DFT results

Crystal; Symmetry; System; Functional; Remark; Result; experiment
FeCo2Pt5Ni2; P2/m; -; SevenNet-0 (machine-learned potential); -; atomic volume 13.4 Å^3/atom; -
InFe₆Sb; P4/mmm; +3.6% biaxial strain parallel to (001); HSE; doubtful; "strain energy 11.42 meV/atom; average in-plane normal stress (+ tensile, − compressive) 2.462 GPa"; -
Al₅Mn₂Sc; I4/mmm; -0.8% biaxial strain parallel to (001); GGA-PBEsol; -; atomic volume 14.7 Å^3/atom; -
CoFe₃Y₂Ge₄; C222; -; r²SCAN; doubtful: it includes the strain energy of another functional's geometry; ΔEf -0.40 eV atom⁻¹; -
Au₂AgCuBa₄O₈; I4/mmm; P = 10 GPa; PET-OMat-S (machine-learned potential); -; atomic volume 16.4 Å^3/atom; -
K5AgO2Se; P4/mmm; -; r²SCAN; doubtful; me* 1.15 m0; -
Ni₂FeTe₄; C2/m; +1% (100) biaxial strain, out-of-plane dimension fixed; GGA-PBEsol; -; "mean nearest-neighbour distance 2.566 angstrom; distance from nickel to the closest atom in its first coordination shell 2.557 angstrom; longest Ni bond length in the first coordination shell 2.741 angstrom"; -
CoKF₃; P4/mmm; +0.75% strain applied along the [001] axis; r²SCAN; -; atomic volume 13.2 Å^3/atom; unstrained CoKF3 (Pm-3m): volume 13.49 Å³/atom (diffraction)
Zn₇S₅Se₂; C2/m; -; MACE-MPA-0 (machine-learned potential); -; atomic volume 17.4 Å^3/atom; -
Ba₃C; Cmme; -; HISS; -; DOS within ~0.2 eV of EF 1.034 states/eV per atom; -
Hf3FeCo2; P-3m1; +6.75% shear strain between [11-20] and [1-100]; r²SCAN; -; magnetic moment 0.35 μB per atom; -
Mn2CoSi; I4/mmm; -; LDA; -; "orbital magnetic moment of the most magnetic element 0.014 μB; VRH Poisson's ratio 0.297; polycrystalline longitudinal sound velocity 7.331 km s⁻¹; aggregate shear-wave velocity VS 3.940 km s⁻¹; θD from the mean sound velocity 599.9 K"; -
C₄Br₄S₃; P1̄; -; DSH; -; calculated band gap Eg 4.01 eV; -
Si₂H₂Cl₄; P2₁/c; P = 4 GPa; r²SCAN+rVV10; without LO-TO splitting; highest-frequency Γ mode without LO–TO splitting 2348 cm-1; -
Nb2RuAg3; P63/mmc; -; GGA-PBEsol; -; incompressibility 173 GPa; -
In₂Al₃N₂Sb₃; Cm; -; GGA-PBEsol; -; atomic volume 22.3 Å^3/atom; -